Computed values

| compound | space group | method | heat of formation [eV per atom] | experiment |
|---|---|---|---|---|
| tantalum nickel sulfide | Cmcm | rVV10 | -0.94 | - |
| portlandite calcium hydroxide | - | PBE+D3 | -1.95 | formation enthalpy -986.09 kJ/mol (single crystal, 298.15 K, solution calorimetry) |
| La2O2(SO4) | C2/c | PBE0 | -2.86 | - |
| antimony arsenide | R3m | DFT (r2SCAN) | 0.00 | - |
| ScRh3 | Pm-3m | BEEF-vdW | -0.63 | formation enthalpy -207 kJ/mol (give or take 0.015, by direct synthesis calorimetry) |
| gamma-silver iodide | - | B3LYP | -0.47 | formation enthalpy -14.91 kcal/mol, or -0.3233 eV/atom (zinc blende (γ)) |
| orthorhombic barium bromide | - | PET-OMATPES (a learned potential that was trained on r²SCAN), at its own relaxed structure and not DFT's | -2.59 | formation enthalpy -180.4 kcal/mol (298 K) |
| perovskite potassium zinc fluoride | - | DFT (LDA) | -2.77 | - |
| nickel orthovanadate | Cmce | DFT (LDA) | -1.82 | - |
| CaTe2O5 | P21/c | DFT (LDA) | -1.91 | - |
| 2H-aluminum nitride | - | r²SCAN+D3 | -1.68 | formation enthalpy -318 kJ/mol (298.15 K) |
| monoclinic Ni3Ta | - | DFT-PBE | -0.37 | - |